[GFN1-xTB (tight binding)] cubic trisilicon tetranitride, under biaxial strain of +1.2% in the (001) plane: electron effective mass = 0.99 m_0 [measured: Si3N4 (amorphous): electron mass 0.5 m_e (film, approximate value)]
[HSE06@PBE] InGa6AlN8 (Cm), -3% uniaxial strain along [100]: calculated band gap = 2.94 eV
[GGA-PBEsol] OsS2 (Pa-3), on the lattice of OsSe2: average nearest-neighbor distance = 2.471 Å, average distance from the S site to its 4 nearest neighbors = 2.473 Å
[GGA-PBE] Mg₁₄SiBi (Amm2), under biaxial strain of -1.5% in the (001) plane: average volume per atom = 22.4 Å³/atom
[DFT-LDA] In₄NAs₃ (Pmm2), +2% biaxial strain parallel to (010), zero out-of-plane strain: elastic strain energy = 8.700 meV per atom, mean in-plane stress σ∥ (positive = tensile) = 2.946 GPa
[r2SCAN+D3(BJ)] ordered MoS₀.₂₅Se₁.₇₅ (P3m1), under biaxial strain of +2% in the (0001) plane: harmonic average of the effective mass of holes over crystal directions = 0.930 m_0, elastic strain energy = 10.91 meV per atom, mean in-plane stress σ∥ (positive = tensile) = 4.374 GPa
[r2SCAN+D3(BJ)] InGaSe2 (P3m1): ΔHf = -0.65 eV per atom
[GGA-PBEsol] GeCO₄ (P4/nbm), at the lattice parameters of SnCO₄ (remark: doubtful): N(E) within ~0.4 eV of EF = 0.542 states/eV per atom
[PET-OMat-S (machine-learned potential)] PbMg₂Se₃ (P-3m1): ΔHf = -0.98 eV per atom
[PET-MAD-S 1.6 (machine-learned potential)] ordered Sn₀.₅Si₀.₁₂₅Ge₀.₃₇₅ (P3m1): average volume per atom = 28.6 Å³/atom
[HSE] Hf2S3Te (Ima2): calculated band gap = 0.44 eV
[PBE+D3(BJ)] BiScTa₂Se₈ (P2): density = 7.083 g/cc, average nearest-neighbor distance = 2.592 Å, length of lattice vector a = 5.922 Å, b = 7.652 Å, length of lattice vector c = 6.456 Å, β (conventional cell) = 91.05 degrees
[GGA-PBE] InGaNAs (P3m1), +2.4% uniaxial strain along [1-100]: electronic density of states at the Fermi level N(EF) = 0.353 states/eV per atom
[rSCAN] NiAs-type TiSb (P63/mmc): N(E) within ~0.2 eV of EF = 0.844 states/eV per atom, ⟨vF⟩ = 2.635 10⁵ m/s
[HSE06@PBE] NaLaSn2O6 (Fm-3m): calculated smallest direct gap = 3.471 eV
[SevenNet-0 (machine-learned potential)] HfZrSnO₆ (P3m1): bulk modulus B = 211 GPa
[PBE+D3(BJ)] chalcopyrite cadmium silicon diarsenide, under biaxial strain of +3% in the (001) plane: calculated band gap = 0.31 eV [measured: unstrained CdSiAs2 (chalcopyrite, I-42d): band gap 1.55 eV]
[MACE-MPA-0 (machine-learned potential)] TiTaSiGe (Pmmm), under biaxial strain of -2% in the (001) plane: elastic strain energy = 6.838 meV per atom, mean in-plane stress σ∥ (positive = tensile) = -3.557 GPa
[MACE-MPA-0 (machine-learned potential)] chromium(III) nitride (I4/mmm), +2.4% biaxial strain parallel to (001), zero out-of-plane strain: elastic strain energy = 9.120 meV per atom, mean in-plane stress σ∥ (positive = tensile) = 6.395 GPa
[GGA-PBEsol] silver gallium ditelluride (Ama2): ΔHf = -0.19 eV per atom [measured: AgGaTe2 (I-42d): formation enthalpy -140.2 kJ/mol]
[GGA-PBE] germanium(II) sulfide, nanosheet (remark: doubtful): electron affinity (EA) = 4.07 eV
[GGA-PBE] CaMnN₂ (P6₃/mmc), ferromagnetic (10-10) sheets with alternating magnetization: average volume per atom = 10.9 Å³/atom
[GGA-PBEsol] face-centered cubic gold, at 2 GPa: N(E) within ~0.2 eV of EF = 0.282 states/eV per atom, ⟨vF⟩ = 13.41 10⁵ m/s, melting temperature = 1203 K [measured: Au (Fm-3m) at ambient pressure: melting point 1336 K (99.9% Au)]
[GGA-PBE] InGaPAs (P3m1): length of lattice vector a = 4.120 Å, length of lattice vector c = 13.68 Å, density = 4.796 g/cc, average nearest-neighbor distance = 2.508 Å
[GFN1-xTB (tight binding)] WMo3S8 (Imm2), -0.8% biaxial strain in the (010) plane (remark: doubtful: it relaxed to a cell whose proportions differ from the given one's by over 8%): electron effective mass = 0.87 m_0
[GGA-PBEsol] FeNi₂O₃ (P-3m1), under biaxial strain of -0.8% in the (10-10) plane (remark: not the ground state): length of lattice vector c = 7.210 Å, density = 6.785 g/cc, average nearest-neighbor distance = 2.070 Å, shortest O nearest-neighbour distance = 2.051 Å, maximum distance from O to its first-shell neighbors = 2.117 Å, (10-10) out-of-plane strain = 1.197 %
[DFT-LDA] HfSSe (P3m1): harmonic average of the effective mass of holes over crystal directions = 0.270 m_0, modulus of rigidity (Hill average) = 28.53 GPa, isotropic Young's modulus in the Voigt–Reuss–Hill (VRH) scheme = 69.14 GPa, elastic constant C11 = 137.9 GPa, elastic constant C12 = 27.32 GPa
[GFN1-xTB (tight binding)] InGaAlP₃ (C222): modulus of rigidity (Hill average) = 33.98 GPa, isotropic Young's modulus in the Voigt–Reuss–Hill (VRH) scheme = 88.08 GPa, Γ-point frequency of the computational cell's topmost phonon branch = 384.6 1/cm, relative energy vs. Imm2 ordering = -5.552 meV per atom
[GFN1-xTB (tight binding)] CuPt-ordered Ga₀.₅Al₀.₅As, uniaxial ε_[0001] = -2.25%, ε⊥ = 0: elastic strain energy = 4.157 meV per atom, stress along the uniaxial loading direction (positive for tension) = -2.640 GPa
[GGA-PBE] InGa4P5 (Imm2): average volume per atom = 21.9 Å³/atom
[GGA-PBE] L12 PtFe₃: average volume per atom = 13.0 Å³/atom [measured: volume 14.49 Å³/atom (diffraction)]
[PBE+U] Eu₂Cu₃P₂As₂ (Ibam): average volume per atom = 19.5 Å³/atom